DFT results

At the r2SCAN+rVV10 level, AlSb2S4Cl (space group C2/m) shows a heat of formation of -0.74 eV per atom.
At the r²SCAN level, Li3Pd2Cu (space group P-3m1) shows an atomic volume of 13.5 Å³ per atom.
According to r²SCAN, TiV4B4P3 (space group P-6m2) has a room-temperature resistivity of 19.4 μΩ·cm.
At the r2SCAN+rVV10 level, KPaO3 (space group Pm-3m) shows an atomic volume of 16.4 Å³ per atom.
According to r²SCAN, Mo4Ni3Al5B4 (space group Pmmm) has a bulk modulus of 215 GPa.
At the r2SCAN+rVV10 level, RbCuTe (space group Pnma) shows a heat of formation of -0.65 eV per atom.
According to r2SCAN+rVV10, BiSbTeSe2 (space group P21/m) has a static dielectric constant ε0 of 82.8. Measurements on BiSbTeSe2 (alloy, R-3m) find a static permittivity of 200 (in the basal plane, Drude-Lorentz fit of far-infrared reflectivity).
At the r2SCAN+rVV10 level, BaZn (space group Pm-3m) shows a density of 5.10 g/cm³, a ΔE vs. competing phases of 28 meV atom⁻¹, a cohesive energy of the solid of 2.11 eV per atom and a Fermi-level density of states of 0.71 per eV per atom.
At the r²SCAN level, ScGa3O6 (space group Pna21) shows an atomic volume of 10.8 Å³ per atom.
At the r2SCAN+rVV10 level, InSiHS (space group P21/m) shows an atomic volume of 21.5 Å³ per atom.
At the r2SCAN with the coupling to phonons level, KPb4S5 (space group I4/m) shows a linear specific heat coefficient at the r2SCAN level of 18.62 mJ/(mol K²).
According to r²SCAN, RbSbCl6 (space group C2/c) has a density of 3.00 g/cm³, a ΔE vs. competing phases of -83 meV atom⁻¹ and a cohesive energy of the solid of 2.67 eV per atom.
At the HSE06 level, Ba(N3)2 (space group R-3m) (remark: without LO-TO splitting) shows a highest phonon wavenumber at q = 0 (without LO–TO splitting) of 2239 cm^-1.
According to r2SCAN+rVV10, Tl2Cr2O7 (space group C2/c) has a net spin moment of 0.00 Bohr magnetons per atom.
According to strained cells' levels (r2SCAN, without spin-orbit coupling), KNaNb2N4 (space group I-4) (temperature: 300, bands: hse06, carriers: holes, doping: 19) has a valence-band deformation potential of 2.8 eV.
According to HSE06, CdCN2 (space group I-4m2) has a calculated band gap of 3.33 eV.